DFT results

[EAM (force field)] FeCoPdNi in P4mm: shear modulus (Hill average) = 54.50 GPa, Young's modulus (Hill average) = 147.4 GPa, elastic constant C11 = 240.6 GPa, elastic constant C12 = 102.2 GPa, elastic constant C13 = 155.2 GPa, elastic constant C33 = 185.7 GPa
[sX-LDA] In2GeS in I-42d: calculated band gap = 0.19 eV
[PET-OMat-S (machine-learned potential)] TiMoAl2 in Imm2: bulk modulus = 139 GPa
[r²SCAN] Hf2TaRu(110) surface in P4/mmm, 11.3 Å slab: work function = 4.27 eV
[r²SCAN] CaZrIr4Si4 in P4/mmm: density of states within about 0.4 eV of the Fermi level = 0.279 states/eV per atom
[GFN1-xTB (tight binding)] PtTiNb2S8 in P3m1, neutral S self-interstitial (S_i), supercell size: 36 atoms: density of states within about 0.4 eV of the Fermi level = 0.834 states/eV per atom
[PET-OMat-S+D3(BJ) (machine-learned potential)] NiTeO4(110) surface in Imma, 6.4 Å slab (remark: not the ground state): surface energy = 0.88 J/m2
[HISS] Ac2Cu2O5(100) surface in C2/m, 12.7 Å slab: work function = 4.18 eV
[r²SCAN] Y2Pd3ZnSi4 in P-4m2, Ni substituting for Pd (5-fold site), 1 in 12: lattice constant a = 4.072 Å, lattice constant c = 10.18 Å, mean distance from the doped site to its 5 nearest neighbours = 2.273 Å, change in volume per atom = -0.994 %
[PBEsol] In3Ga5N8 in Pm, neutral In vacancy defect (VIn) (site 2 of 3), 32-atom supercell, elemental reference states: formation energy = 6.07 eV
[HSEsol] CoPtSi in F-43m: density of states within about 0.4 eV of the Fermi level = 0.310 states/eV per atom
[PBEsol] MgCoAs in Pnma, (010) surface, 7.9 Å film: density of states within about 0.2 eV of the Fermi level = 0.675 states/eV per atom
[BEEF-vdW] TaW3Se7Te in P3m1, substitutional S on the Te site (STe), 1 of 4 replaced: density of states within about 0.4 eV of the Fermi level = 0.213 states/eV per atom
[HSE06] half-Heusler GdPdBi(110) surface, 4.7 Å slab: magnetic moment = 2.33 μB/atom
[DD-RSH-CAM] zircon-type lutetium orthovanadate: calculated widest gap near the Fermi level = 6.083 eV, calculated gap between filled and empty levels = 6.083 eV [expt.: optical gap 3.76 eV (at an unstated temperature, by optical absorption, on a single crystal)]
[PET-OMat-S+D3(BJ) (machine-learned potential)] ZrI2Cl in Amm2, substitutional Te on the I site (TeI) (site 2 of 3), 1 of 16 replaced: substitution energy = 0.83 eV
[r²SCAN] YRu4P2 in P42/mnm, substitutional Cu on the Ru site (CuRu), 1 of 16 replaced: lattice constant a = 7.433 Å, lattice constant c = 3.754 Å, mean distance from the doped site to its 9 nearest neighbours = 2.590 Å, change in volume per atom = -0.421 %
[TASK] MgCdZn2Se4 in P3m1, substitutional In on the Zn site (InZn) (site 1 of 2), 1 of 8 replaced (remark: doubtful: the moment doesn't fit the electron count, so bands are partly filled on this k-mesh): net spin moment of the cell = 0.778 μB, largest spin moment on one atom = 0.229 μB
[r²SCAN] Cd4Zn3S6Se in R3m, neutral Cd vacancy defect (VCd) (site 2 of 4), supercell size: 42 atoms (remark: doubtful: the moment doesn't fit the electron count, so bands are partly filled on this k-mesh): net spin moment of the cell = 0.501 μB, largest spin moment on one atom = 0.109 μB
[PBEsol] CoPtZn2 in Fm-3m: density of states within about 0.2 eV of the Fermi level = 0.489 states/eV per atom, mean Fermi velocity = 4.364 10⁵ m/s, shear modulus (Hill average) = 64.09 GPa, Young's modulus (Hill average) = 173.2 GPa, elastic constant C11 = 233.0 GPa, elastic constant C12 = 175.4 GPa
[LDA] CsAuC2 in P4/mmm (remark: doubtful: it includes the strain energy of another functional's geometry): formation energy = 0.32 eV/atom
[r²SCAN] V2MnPd6(100) surface in C2/m, 8.1 Å slab: density of states within about 0.2 eV of the Fermi level = 0.707 states/eV per atom, spin polarisation near the Fermi level = 43.37 %, largest spin moment on one atom = 4.066 μB
[TM] potassium tantalate in C2/m, substitutional Ti on the Ta site (TiTa) (5-fold site), doped with 25% titanium: net spin moment of the cell = 1 μB, largest spin moment on one atom = 0.283 μB
[OFR2] Nb2Cr3C2 in C2/m: volume = 10.9 Å³/atom